Crystal	Symmetry	Case	experiment	Functional	Result
CaAuF$_{5}$	P$\bar{1}$	(001) in-plane biaxial strain of +1%	-	PBEsol	calculated lowest direct bandgap 2.525 eV
HgZn$_{4}$Se$_{2}$Te$_{3}$	R3m	-	-	HISS	calculated lowest direct bandgap 0.969 eV
CdCN2	R-3m	-	-	revPBE0	calculated lowest direct bandgap 4.529 eV
BiSbSTe$_{2}$	Cm	-2% strain applied along the [010] axis	-	PBEsol+D3	calculated lowest direct bandgap 0.432 eV
Ba$_{4}$PbO$_{5}$	I4	(001) in-plane biaxial strain of +3%	-	WC	calculated lowest direct bandgap 2.580 eV
Al$_{3}$GaO$_{4}$	P1	-	-	HSE06	calculated lowest direct bandgap 3.715 eV
CdZnSn$_{2}$Sb$_{4}$	I$\bar{4}$	-	-	HSE06	calculated lowest direct bandgap 0.280 eV
SiAsH	P3m1	at the lattice parameters of SiPH	-	r²SCAN+rVV10	calculated lowest direct bandgap 3.631 eV
CdInPSe	R3m	-4.5% uniaxial strain along [0001]	-	HSE06	calculated lowest direct bandgap 1.169 eV
CuAlTe2	I-42d	-1.5% biaxial strain in the (100) plane	unstrained CuAlTe2 (chalcopyrite, I-42d): band gap 2.06 eV (300 K)	HSE06	calculated lowest direct bandgap 2.269 eV; strain-induced change in total energy 2.897 meV per atom; direction-averaged in-plane stress σ$_{ip}$ (positive for tension) -1.136 GPa
Ta2O5	Cmmm	+1.6% biaxial strain in the (010) plane	unstrained Ta2O5 (Amm2): band gap 4.0 eV (powder, diffuse reflectance)	HSE06	calculated lowest direct bandgap 3.989 eV
chalcopyrite AgInS$_{2}$	-	sheared by +3% between the [100] and [001] axes	unstrained AgInS2 (chalcopyrite, I-42d): band gap 1.9 eV	HSE06	calculated lowest direct bandgap 1.513 eV; strain-induced change in total energy 1.707 meV per atom; shearing stress 0.732 GPa
KCaScF$_{6}$	P$\bar{6}$	-	-	HSE06	calculated lowest direct bandgap 8.547 eV; isotropic shear modulus μ (Hill approximation) 36.75 GPa; Hill Young's modulus E$_{H}$ 96.22 GPa; Poisson's ratio (Voigt–Reuss–Hill average) 0.309; isotropic aggregate V$_{P}$ 6.127 km/s; transverse acoustic velocity v$_{T}$ in polycrystalline form 3.221 km/s
SbNO	Cc	(001) in-plane biaxial strain of +1%	-	r2SCAN	calculated lowest direct bandgap 2.136 eV
ZrPt$_{2}$Se$_{5}$Te	Cm	-	-	GW (G0W0 from r²SCAN)	calculated lowest direct bandgap 1.158 eV
Cs2PbCl2At2	I4/mmm	-2% uniaxial strain along [110]	-	HSE06	calculated lowest direct bandgap 3.038 eV